tetragonal ThAsS (P4/nmm); r²SCAN+rVV10, for the best-conducting or the mean polarisation (remark: above a zero of ε1 at 2.27 eV that is too damped to count); energy of the first plasmon for the polarisation of highest conductivity or averaged over polarisations 17.79 eV
ZrRuSb (F-43m); linear response in r²SCAN; electron-phonon coupling constant λ (r2SCAN) 0.86
hexagonal SrPdSb (P63/mmc); r²SCAN; r2SCAN resistivity of a square wire of width 8 nm at 300 K 32.6 μΩ·cm
monoclinic CsCu3TiSe4 (P21/m); r²SCAN; total magnetic moment per atom 0.00 Bohr magnetons per atom
tetragonal Mg3Hg2 (P4/mbm); PBE; mass density 6.99 g cm⁻³; E_compound − E_competing phases 23 meV atom⁻¹; cohesive energy (E_coh) 1.16 eV/atom; total density of states (TDOS) at E_F 0.34 per eV per atom
trigonal Sr2AgAs2H (P3m1); r²SCAN; total magnetic moment per atom 0.00 Bohr magnetons per atom
hexagonal NaYPt2Sb2 (P63/mmc); r²SCAN; volume per atom 23.1 Å3/atom
hexagonal Sr3Mg3CuCd2 (P-62m); r²SCAN; volume per atom 29.1 Å3/atom
cubic CdO2 (Pa-3); an optimally tuned hybrid (PBE-based, with a spin-orbit correction); offset of the lowest direct gap above the band gap, calculated with the optimally tuned hybrid 0.03 eV
Zr2O3(C4O4) (Cmmm); r²SCAN+rVV10; ε_s 10.2
cubic BeSO4 (P-43n); r²SCAN+rVV10; mass density 2.05 g cm⁻³; E_compound − E_competing phases 27 meV atom⁻¹; cohesive energy (E_coh) 5.05 eV/atom [lab value: BeSO4 (tetragonal, I-4): density 2.5 g/cm³ (298 K)]
cubic KIrPbH6 (F-43m); r²SCAN; total magnetic moment per atom 0.00 Bohr magnetons per atom
HfP (Fm-3m); PBEsol; ω_ln 13.0 meV; London penetration depth λ_L in the clean limit 36 nm; clean-limit coherence length 226 nm; spread of SC gap Δ(k) over the FS 58 %; product λ⟨ω²⟩ of EPC constant and mean square phonon frequency 249 meV²; μ₀H_c(0 K) 31 mT
tetragonal NaCu4P2 (P42/mnm); r²SCAN; mass density 5.83 g cm⁻³; E_compound − E_competing phases 22 meV atom⁻¹; cohesive energy (E_coh) 3.59 eV/atom; total density of states (TDOS) at E_F 0.28 per eV per atom
tetragonal YGaGe (I41md); r²SCAN+rVV10; volume per atom 20.3 Å3/atom
cubic CaSiO3 perovskite (Pm-3m); r²SCAN; heat of formation -3.08 eV/atom [lab value: CaSiO3 (P-1): formation enthalpy -1635 kJ/mol (298 K, Kubaschewski's thermochemical tables)]